Simulation summary

| Formula | Symmetry | System | Functional | Remark | Result | experimental value |
|---|---|---|---|---|---|---|
| orthorhombic AlInPSb | Pmm2 | +1.5% uniaxial strain along [100] | GGA-PBEsol | - | volume 27.2 Å³ per atom | - |
| FeAl | Pm-3m | - | GGA-PBEsol | - | volume 11.5 Å³ per atom | volume 12.32 Å³/atom (diffraction) |
| Sc2InGaAl2N6 | C2 | - | LDA | - | electron effective mass 0.71 electron masses | - |
| dhcp Au | - | - | EAM (force field) | - | volume 17.0 Å³ per atom | Au (Fm-3m): volume 16.88 Å³/atom (293 K, diffraction) |
| trigonal Na<sub>6</sub>OS<sub>5</sub> | P31m | -1.5% biaxial strain in the (0001) plane, other dimensions held | GGA-PBEsol | doubtful | static dielectric constant 7.9 | - |
| orthorhombic BiInO<sub>3</sub> | Pnma | +3% biaxial strain in the (001) plane | PET-OMAD-S+D3(BJ) (machine-learned potential) | - | volume 13.8 Å³ per atom | unstrained BiInO3 (Pnma): volume 13.99 Å³/atom (diffraction) |
| Fe7Ni | P-6m2 | -3% uniaxial strain along [0001] | LAK | - | density of states within about 0.2 eV of the Fermi level 0.828 states/eV per atom; spin polarisation near the Fermi level -73.47 %; largest spin moment on one atom 2.653 μB | - |
| hexagonal PbPt | P6<sub>3</sub>/mmc | +0.5% biaxial strain in the (10-10) plane | GGA-PBEsol | - | lattice constant c 5.493 Å; density 15.26 g/cm³; mean distance to the nearest neighbour 2.788 Å; shortest distance from Pt to its first shell of neighbours 2.746 Å; longest distance from Pt to its first shell of neighbours 2.833 Å; strain normal to the (10-10) plane -0.622 % | unstrained PbPt (NiAs type (B8), P63/mmc): a = 4.25, c = 5.46 Å |
| wurtzite ZnS | P63mc | -3.6% biaxial strain in the (11-20) plane, other dimensions held | GGA-PBE | - | lowest optical phonon at the zone centre (negative if imaginary) 59.86 cm⁻¹; mean electronic relative permittivity 5.839; long-wavelength refractive index (mean over directions) 2.417 | unstrained ZnS (F-43m): electronic permittivity 5.13; unstrained ZnS (phase not stated): refractive index 2.356 (298 K) |
| orthorhombic Nb<sub>2</sub>O<sub>8</sub>TaV | Cmm2 | - | PET-OMat-S (machine-learned potential) | not the ground state | lowest optical phonon at the zone centre (negative if imaginary) 86.65 cm⁻¹ | - |
| Cu2HgCl4 | I-42m | - | GGA-PBEsol | - | elastic constant C44 2.72 GPa; Poisson's ratio (Hill average) 0.394 | - |
| ScLaBiFeO6 | R3 | - | SevenNet-l3i5+D3(BJ) (machine-learned potential) | - | elastic constant C44 60.29 GPa; Poisson's ratio (Hill average) 0.176; longitudinal speed of sound in a polycrystal 4.665 km/s; transverse speed of sound in a polycrystal 2.926 km/s; elastic Debye temperature 409.1 K | - |
| WGeNi | Amm2 | on the lattice of WGeSi | GGA-PBE | - | mean distance to the nearest neighbour 2.570 Å; mean distance from the Ni site to its 10 nearest neighbours 2.679 Å | - |
| orthorhombic CaHf<sub>2</sub>O<sub>5</sub> | Cmcm | +0.75% biaxial strain in the (001) plane | MACE-MPA-0 (machine-learned potential) | - | volume 15.0 Å³ per atom | - |
| Lu2MnS4 | Fd-3m | +1% uniaxial strain along [110] | PET-OMat-S+D3(BJ) (machine-learned potential) | - | energy relative to the unstrained cell 0.481 meV/atom; uniaxial stress, positive in tension 0.684 GPa | - |
| tetragonal O<sub>4</sub>SiZr | P-4m2 | - | GGA-PBE | doubtful | lattice constant c 5.766 Å | - |